First-principles data

crystal, symmetry, case, experiment, method, remark, largest atomic spin magnetic moment [μ_B]
AgAsEu, P6_3/mmc, -, -, PBEsol, -, 6.998
MnCo2ZnF8, Pm, -, -, PBEsol, -, 4.488
B2 potassium chloride, Pm-3m, "Se replacing Cl (Se_{Cl}), 1 in every 16 substituted", -, PBEsol, doubtful: two programs disagree under PBEsol, 0.456
Ge3N8Si3, Pm, "neutral Ge vacancy (V_{Ge}) (site 1 of 3), 28-atom simulation cell", -, PBEsol, doubtful, 0.391
CuKMnS2, I-4m2, "(100) slab, 3.9 Å thin film", -, PBEsol, -, 4.082
rocksalt gadolinium mononitride, -, -, "GdN (Fm-3m): ordered moment 7 μB (film, 79.4 nm, for Gd, SQUID saturation magnetisation)", LDA, -, 6.952
CIn2S, P3m1, "Sn replacing In (Sn_{In}) (4-fold site), ε_biaxial = +1%, strain plane (0001) in the ordered-cell basis, Sn doping level 5.56%", -, PBE, -, 0.238
MoO8Ta2V, Cm, -, -, r2SCAN, -, 1.691
cubic K2CrF6, Fm-3m, -, -, PBE+U, -, 2.054
VNiSi, F-43m, -, -, optB86b-vdW, -, 0.779
AlBi2FeO6, R3, -, -, r2SCAN, not the ground state, 4.101
cubic scandium(III) oxide, Ia-3, "neutral interstitial Sc (Sc_{i}), 40-atom simulation cell", -, r2SCAN, -, 0.173